First-principles data

With DFT-PBEsol, we obtain for Ti3Nb3Pb2 [R32] (remark: doubtful: two programs disagree under PBEsol) a 589 nm refractive index of 3.216.
With DFT-HSE06, we obtain for orthorhombic Sc2S2Se [Immm] a theoretical lowest direct bandgap of 2.604 eV.
Calculations on monoclinic SrSe2 [C2/c] with DFT-r2SCAN yield a volume per atom of 29.4 A^3/atom.
With DFT-r2SCAN, we obtain for orthorhombic BAlN2 [Pca21] (+1.5% biaxial strain in the (001) plane) a harmonic mean of the directional hole effective masses of 0.651 mₑ, a strain energy Es of 6.328 meV per atom and a mean biaxial stress (tension positive) of 8.782 GPa.
With PBEsol+DMFT, we obtain for SrCu2O3 [Cmmm] a max. long-lived d moment (PM state) of 0.796 μB and a largest unscreened (instantaneous) d-shell local moment of 0.921 μB.
Calculations on tetragonal ordered HfSi0.5Ge0.5O4 [I-4m2] with TPSS yield a threshold energy for strong absorption (10 per micrometer) of 5.618 eV, an optical reflectance for 589 nm light of 11.98 %, a 589 nm refractive index of 2.059, a 589 nm extinction coefficient of 0.000, a 193 nm refractive index of 2.653 and a 193 nm extinction coefficient of 1.031.
With DFT-r2SCAN, we obtain for rhombohedral indium fluoride (InF3) [R-3c] (-3% biaxial strain in the (0001) plane) (remark: doubtful: the pseudopotential, basis or grid may have caused an error) a volume per atom of 14.0 A^3/atom. As measured, unstrained InF3 (R-3c) has a volume of 15.19 Å³/atom (diffraction).
Calculations on cubic VRbBr6 [F-43m] with rSCAN yield an E_form of -1.19 eV per atom.
With SevenNet-0 (machine-learned potential), we obtain for monoclinic ordered Sn2.5Si0.5Pb2 [Cm] a lowest q = 0 optical phonon frequency ν_opt (minus sign if imaginary) of 16.62 cm⁻¹.
Calculations on tetragonal Ga5RhU [P4/mmm] with PET-OMat-S (machine-learned potential) yield a volume per atom of 18.2 A^3/atom.
With DFT-r2SCAN, we obtain for hexagonal VTaNa2S4 [P-6] a volume per atom of 17.1 A^3/atom.
Calculations on monoclinic Zn2SnCd2Te5 [Cc] with DFT-r2SCAN yield a theoretical Eg of 1.42 eV.
With DFT-r2SCAN, we obtain for monoclinic InAlHgS2Te2 [C2] a mass density of 5.274 g/cm3, a ⟨dNN⟩ of 2.457 Å, a lattice constant a of 8.416 Å, a lattice parameter b of 11.05 Å, a c of 6.093 Å and a lattice angle β of the conventional cell of 132.7 °.
With optB86b-vdW, we obtain for Ta2Se3 [P21/m] (-3% biaxial strain in the (001) plane) a density of states N(E) averaged over approximately EF ± 0.2 eV of 0.416 states/eV per atom.
With r2SCAN+SOC, we obtain for monoclinic lanthanum dicarbide (LaC2) [C2/m] a density of states N(E) averaged over approximately EF ± 0.2 eV of 0.132 states/eV per atom.
With r2SCAN+rVV10, we obtain for tetragonal Co2CaAs2 [I4/mmm] an E_form of -0.62 eV per atom.
With PET-OMat-S (machine-learned potential), we obtain for tetragonal OsMg6S6O2 [I4/mmm] a lowest q = 0 optical phonon frequency ν_opt (minus sign if imaginary) of -202.7 cm⁻¹.
With HISS, we obtain for orthorhombic MnNa2S2 [Ibam] (remark: not the ground state) a magnetic moment per atom of 1.00 Bohr magnetons per atom.
Calculations on monoclinic Al6As5Sb [Pm] with DFT-HSE06 yield a theoretical lowest direct bandgap of 1.565 eV, a harmonic mean of the directional hole effective masses of 0.278 mₑ and a median energy of optical transitions of 4.990 eV.
Calculations on cubic CuIrSc2 [Fm-3m] with optB86b-vdW yield a second-order elastic constant C44 of 63.97 GPa, a Poisson's ratio from the Hill-averaged bulk and shear moduli of 0.338, a speed of sound (longitudinal, polycrystalline) of 4.798 km s⁻¹, a polycrystalline transverse sound velocity of 2.372 km s⁻¹ and a Debye temperature derived from elastic moduli of 310.6 K.
With DFT (LDA), we obtain for cubic nickel germanide (NiGe) [P213] a volume per atom of 12.3 A^3/atom. When NiGe (Pnma) is measured, the volume is 13.40 Å³/atom (diffraction).
Calculations on tetragonal HfSc2SrO6 [P4/mmm] with MACE-MPA-0 (machine-learned potential) (remark: without LO-TO splitting) yield a highest optical phonon frequency at Γ of 842 cm⁻¹.
With DFT-r2SCAN, we obtain for FeCo3Zn4 [P4/mmm] (-3% biaxial strain in the (001) plane) a lattice constant a of 2.537 Å, a ⟨dNN⟩ of 2.537 Å and a smallest first-neighbour distance of zinc of 2.537 Å.
Calculations on tetragonal ZnLi2GeSe4 [I-42m] (on the lattice of Li2ZnGeS4) with DFT-HSE06 yield an electron effective mass m* of 0.28 mₑ.